DFT results

Q: What does HSE06 give for the orthorhombic Mo2W3V3 (010) surface [Immm, #71] (d_slab = 4.4 Å) (remark: doubtful: it includes the strain energy of another functional's geometry)?
A: The surface energy γ is 3.3 J/m^2.

Task: estimate the PBEsol result for tetragonal Zn2PtPd3 [P4/mmm, #123].
Answer: elastic stiffness c33 223.7 GPa, elastic stiffness c44 101.8 GPa, Hill-averaged Poisson ratio 0.344, polycrystalline longitudinal sound velocity 4.709 km s⁻¹, transverse acoustic velocity v_T in polycrystalline form 2.297 km s⁻¹ and elastic Debye temperature θ_D 318.7 K

Q: What does r2SCAN+SOC give for the (10-11) surface of Sc3Zr2N4 [R-3m] (11.0 Å film)?
A: The electron work function is 3.7 eV.

Q: What does PBEsol give for a Ge dopant on a Tl site in cubic TlPd3H [Pm-3m, #221] (1-in-7 replacement)?
A: The substitutional energy is -0.2 eV.

Q: What does HSE06 give for wurtzite magnesium telluride [P63mc, #186]?
A: The calculated largest energy gap near the Fermi level is 3.318 eV and the calculated HOMO-LUMO energy gap ΔE_HL is 3.318 eV.
Measurements on it find a band gap of 3.49 eV (β, wurtzite, direct).

Q: What does SevenNet-l3i5 (machine-learned potential) give for tetragonal Pb2AcNaSe4 [I-4m2, #119]?
A: The cell volume per atom is 30 Å^3/atom.

Task: estimate the mBEEF result for the cubic InPtMg (110) surface [F-43m, #216] (d_slab = 6.7 Å) (remark: doubtful: it includes the strain energy of another functional's geometry).
Answer: surface energy γ 1.0 J/m^2

Q: What does MACE-MPA-0 (machine-learned potential) give for trigonal dititanium nitride [P-31m, #162]?
A: The E_f is -1.3 eV per atom.
In experiments on Ti2N (P42/mnm), the formation enthalpy is -397.4 kJ/mol (handbook value quoted as experimental).

Task: estimate the r2SCAN result for orthorhombic Ga6NiCo7Hf2 [Fmm2, #42].
Answer: calculated density 10.39 g/cm³, average distance from each atom to its closest neighbor 2.497 Å, a-axis lattice constant 8.062 Å, b-axis lattice constant 8.068 Å, c-axis length 12.25 Å and average distance from Co to its 14 nearest neighbors 2.699 Å

Q: What does PBEsol give for hexagonal ZnCaGe [P-6m2, #187]?
A: The elastic stiffness c33 is 63.32 GPa, the elastic stiffness c44 is 31.71 GPa, the Hill-averaged Poisson ratio is 0.208, the polycrystalline longitudinal sound velocity is 4.855 km s⁻¹, the transverse acoustic velocity v_T in polycrystalline form is 2.947 km s⁻¹ and the elastic Debye temperature θ_D is 349.8 K.

Q: What does optB86b-vdW give for 2H-tantalum disulphide?
A: The density of states N(E) averaged over approximately E_F ± 0.4 eV is 0.644 states/eV per atom.

Q: What does optB88-vdW give for a 2D sheet of orthorhombic Hf2SSe3 [Pmn21, #31] (layer count 2) (remark: doubtful)?
A: The CBM depth below vacuum is 5.2 eV.

Q: What does optB88-vdW give for a Cl dopant on a Se site (next to 3 W) in rhombohedral WTaS2Se2 [R3m, #160] (1-in-8 replacement) (remark: doubtful: it includes the strain energy of another functional's geometry)?
A: The substitutional energy is 0.3 eV.

Task: estimate the HSE06 result for K2SiF2Br2Cl2 [Fmmm].
Answer: calculated density 2.684 g/cm³, average distance from each atom to its closest neighbor 2.336 Å, a-axis lattice constant 9.040 Å, b-axis lattice constant 9.957 Å, c-axis length 10.31 Å and average distance from K to its 12 nearest neighbors 3.481 Å

Q: What does PBEsol give for the rhombohedral Al3Ag2 (0001) surface [R-3m, #166] (d_slab = 10.8 Å)?
A: The density of states N(E) averaged over approximately E_F ± 0.2 eV is 0.421 states/eV per atom.

Task: estimate the r2SCAN+rVV10 result for SrPd2Ge2 [I4/mmm].
Answer: density of states N(E) averaged over approximately E_F ± 0.2 eV 0.522 states/eV per atom

Task: estimate the HSE06 result for the monoclinic Li3K2Br5 (010) surface [C2/m, #12] (d_slab = 4.2 Å).
Answer: average distance from each atom to its closest neighbor 2.601 Å, z_max − z_min of the slab's atomic positions 3.917 Å and minimum interatomic distance 2.431 Å

Task: estimate the r2SCAN result for a Cl dopant on a Se site (next to 1 Si and 1 Sn) in monoclinic SnGe2SiSe8 [P2, #3] (1-in-16 replacement).
Answer: substitutional energy -0.1 eV

Q: What does r2SCAN give for the orthorhombic Cd2MgSTe2 (010) surface [Imm2, #44] (d_slab = 13.2 Å)?
A: The surface energy γ is 0.3 J/m^2.

Task: estimate the HSE06 result for the orthorhombic La5P4As (001) surface [Immm, #71] (d_slab = 10.6 Å) (remark: doubtful: it includes the strain energy of another functional's geometry).
Answer: surface energy γ 1.3 J/m^2

Q: What does PET-OMAD-S (machine-learned potential) give for rhombohedral SnZn3Y4 [R-3m, #166]?
A: The elastic stiffness c44 is 26.75 GPa, the Hill-averaged Poisson ratio is 0.299, the polycrystalline longitudinal sound velocity is 4.040 km s⁻¹, the transverse acoustic velocity v_T in polycrystalline form is 2.164 km s⁻¹ and the elastic Debye temperature θ_D is 253.9 K.

Task: estimate the r2SCAN result for Ti3Ru3Ir2PtSn3 [Imm2].
Answer: calculated energy gap 0.0 eV

Q: What does HSE06 give for monoclinic Al5Cu3Ru2 [C2/m, #12]?
A: The density of states N(E) averaged over approximately E_F ± 0.4 eV is 0.236 states/eV per atom.

Task: estimate the LDA result for tetragonal AlLa2Mg [P4/mmm, #123].
Answer: calculated energy gap 0.0 eV